Na2SnGe2O6(OH)2 (P-1): calculated and measured properties

### Volume
| source | value | notes |
|---|---|---|
| r²SCAN | 11.74 Å³/atom | calculated |
| lab | 11.45 Å³/atom | diffraction |

### Density
| source | value | notes |
|---|---|---|
| r²SCAN | 4.15 g/cm³ | calculated |
| lab | 4.24 g/cm³ | single crystal, X-ray density |